Simulation summary

## rhombohedral YOF (R-3m), -1.2% biaxial strain in the (0001) plane
DFT (PBEsol) results
atomic volume: 12.6 Å^3/atom
measured: unstrained YOF (R-3m): volume = 13.10 Å³/atom (diffraction)

## hcp elemental magnesium (P63/mmc, no. 194), biaxially strained by -3.6% in the (11-20) plane
rSCAN results
atomic volume: 21.7 Å^3/atom
measured: unstrained Mg (P63/mmc): volume = 23.79 Å³/atom (diffraction)

## KLaTi2O6 (Amm2), at 4 GPa
DFT-LDA results
atomic volume: 11.3 Å^3/atom

## Y2Ni2BiSb (R3m), +3% biaxial strain in the (0001) plane
DFT (PBEsol) results
atomic volume: 21.9 Å^3/atom

## As1 Ba1 Cu2 P1 (I4mm, no. 107)
DFT (PBEsol) results
atomic volume: 19.3 Å^3/atom

## delta-tungsten mononitride (P-6m2, no. 187), 10 GPa
MACE-MPA-0 (machine-learned potential) results
atomic volume: 9.7 Å^3/atom
measured: WN (P-6m2) at ambient pressure: volume = 10.23 Å³/atom (diffraction)

## ordered In0.75Ga0.25Te0.5Se0.5 (P3m1, no. 156), ε_[1-100] = -0.5%, uniaxial
PBE+D3(BJ) results
atomic volume: 30.7 Å^3/atom

## Al4 C4 Zr1 (P-3m1, no. 164), ε_[1-100] = -3%, uniaxial
DFT (PBE) results
atomic volume: 11.7 Å^3/atom

## tetragonal hafnium dioxide, ε_[001] = -1.2%, uniaxial
AM05 results
atomic volume: 10.8 Å^3/atom
measured: unstrained HfO2 (P21/c): volume = 11.53 Å³/atom (diffraction)

## Co5 Ru3 (Pmm2, no. 25), biaxially strained by +3% in the (010) plane
MACE-MPA-0 (machine-learned potential) results
atomic volume: 12.7 Å^3/atom

## tetragonal barium titanium oxide, ε_[100] = -2%, uniaxial
DFT (PBEsol) results
atomic volume: 12.6 Å^3/atom
measured: unstrained BaTiO3 (P4mm): volume = 12.85 Å³/atom (diffraction)

## SnSi2 (I4/mmm), -0.75% biaxial strain in the (110) plane
MACE-MPA-0 (machine-learned potential) results
atomic volume: 19.6 Å^3/atom

## corundum-type indium sesquioxide (R-3c, no. 167)
BLYP results
atomic volume: 13.7 Å^3/atom
measured: volume = 12.61 Å³/atom (diffraction)

## CrRbO2 (R-3m), at 10 GPa
PET-OMat-S (machine-learned potential) results
atomic volume: 14.0 Å^3/atom

## CuAu-ordered GaP0.5As0.5
DFT (PBEsol) results
atomic volume: 21.8 Å^3/atom

## 14H-carborundum, biaxially strained by -1.6% in the (0001) plane
Tersoff (force field) results
atomic volume: 9.8 Å^3/atom
measured: unstrained SiC (P3m1): volume = 10.35 Å³/atom (diffraction)

## As1 P1 Sn1 Zn1 (I212121, no. 24), ε_[001] = +1.5%, uniaxial
SevenNet-l3i5 (machine-learned potential) results
atomic volume: 24.8 Å^3/atom

## Mg1 O3 Zn2 (R3, no. 146)
DFT (PBEsol) results
atomic volume: 11.9 Å^3/atom

## Bi5 Sb1 Te6 (P3m1, no. 156)
GFN1-xTB (tight binding) results
atomic volume: 30.0 Å^3/atom

## ordered In0.8Ga0.2P (Imm2, no. 44)
PET-OMat-S (machine-learned potential) results
atomic volume: 25.2 Å^3/atom

## NaLiS2 (P63/mmc)
DFT (PBE) results
atomic volume: 19.9 Å^3/atom

## ordered Hf0.5Ti0.5O2 (I-4m2, no. 119), ε_[001] = +1%, uniaxial
MACE-MPA-0 (machine-learned potential) results
atomic volume: 13.1 Å^3/atom

## Cu1 Ga1 O1 Se1 (R3m, no. 160), 1.5 GPa
WC results
atomic volume: 16.1 Å^3/atom

## ordered Mg0.5Zn0.5O (C2/m, no. 12), 7.5 GPa
SevenNet-0 (machine-learned potential) results
atomic volume: 9.5 Å^3/atom

## Mg1 Sb2 Sn1 (R3m, no. 160)
PET-MAD-S 1.6 (machine-learned potential) results
atomic volume: 34.8 Å^3/atom

## Ag1 W1 (Pmma, no. 51)
revTPSS results
atomic volume: 15.9 Å^3/atom

## gallium mononitride
DFT (r2SCAN) results
atomic volume: 11.4 Å^3/atom
measured: volume = 11.52 Å³/atom (diffraction)

## As1 Cl1 Ga1 Li1 (I212121, no. 24)
RPBE results
atomic volume: 25.6 Å^3/atom

## Hf2 Nb1 O8 Ti1 (I-42m, no. 121)
WC results
atomic volume: 10.6 Å^3/atom

## ordered Cd0.2Hg0.8S (I-4m2, no. 119)
PET-OMat-S (machine-learned potential) results
atomic volume: 26.8 Å^3/atom

## Cd2SnSiN4 (Pc)
MACE-MPA-0 (machine-learned potential) results
atomic volume: 14.1 Å^3/atom

## Ga3InP4 (R3m)
MACE-MPA-0+D3(BJ) (machine-learned potential) results
atomic volume: 21.6 Å^3/atom